* ZrSiC2 [P63mc], -2.25% uniaxial strain along [0001]: r²SCAN+D3(BJ) atomic volume 13.0 Å³ per atom
* Hf2WMo3N6 [P3m1]: r2SCAN atomic volume 10.6 Å³ per atom
* A-La₂O₃, at 9 GPa: PBE atomic volume 15.5 Å³ per atom; vs observed: La2O3 (Ia-3) at ambient pressure: volume 18.62 Å³/atom (diffraction)
* In₂O₃ [R3̄]: SevenNet-l3i5+D3(BJ) (machine-learned potential) atomic volume 13.8 Å³ per atom; vs observed: In2O3 (R-3c): volume 12.61 Å³/atom (diffraction)
* Li₂CO₃ [P6₃/mmc]: r2SCAN atomic volume 9.4 Å³ per atom; vs observed: Li2CO3 (C2/c): volume 9.88 Å³/atom (diffraction)
* Tl₂SnTe₃ [C2/m], +2.4% biaxial strain in the (001) plane: rev-vdW-DF2 atomic volume 36.6 Å³ per atom
* ScGaO3 [C2/m], -1.2% biaxial strain in the (010) plane: PET-OMat-S (machine-learned potential) atomic volume 12.0 Å³ per atom
* YCuTe2 [P3m1]: LDA atomic volume 26.5 Å³ per atom
* Ge3Sn [P21/m], +1.6% biaxial strain in the (001) plane: GFN1-xTB (tight binding) atomic volume 26.5 Å³ per atom
* rock-salt TiN [Fm-3m], +3% uniaxial strain along [001]: PBE atomic volume 9.8 Å³ per atom; vs observed: unstrained TiN (Fm-3m): volume 9.49 Å³/atom (diffraction)
* AlGa₃N₄ [P3m1]: GFN1-xTB (tight binding) atomic volume 12.8 Å³ per atom
* La₂NiZnS₆ [R3̄], at 1 GPa: PET-OMAD-S (machine-learned potential) atomic volume 18.9 Å³ per atom
* CdHgSe₂ [P3m1]: PBE+D3 atomic volume 29.3 Å³ per atom
* PtCu2 [C2/m], +2% biaxial strain in the (001) plane: LDA atomic volume 12.6 Å³ per atom
* Ni₃Au [Imm2]: PBEsol atomic volume 12.2 Å³ per atom
* In2AlP2Sb [Imm2], -1% uniaxial strain along [001]: r2SCAN atomic volume 26.7 Å³ per atom
* Ag₂PdSn [Pm], +0.8% uniaxial strain along [100]: PBEsol atomic volume 17.3 Å³ per atom
* In2Ga2N3As [P3m1], at 1 GPa: GFN1-xTB (tight binding) (remark: doubtful: it relaxed to a cell whose proportions differ from the given one's by over 8%) atomic volume 16.1 Å³ per atom
* KAuO₂ [Cmcm]: PET-MAD-S 1.6+D3(BJ) (machine-learned potential) atomic volume 18.6 Å³ per atom; vs observed: KAuO2 (Pmmm): volume 15.75 Å³/atom (diffraction)
* CSn₉ [I4̄]: PBEsol atomic volume 29.9 Å³ per atom
* Al₄PAs₂Sb [Pmm2]: PBEsol atomic volume 23.7 Å³ per atom
* γ-Ag₅Zn₈, +3% uniaxial strain along [111]: CHGNet 0.3.0 (machine-learned potential) atomic volume 16.3 Å³ per atom; vs observed: unstrained Ag5Zn8 (I-43m): volume 15.62 Å³/atom (diffraction)
* cubic LaAlO₃ [Pm3̄m]: optB88-vdW atomic volume 11.1 Å³ per atom; vs observed: volume 11.08 Å³/atom (diffraction)
* PtCu₂Al₂ [R3m]: SevenNet-l3i5 (machine-learned potential) atomic volume 14.1 Å³ per atom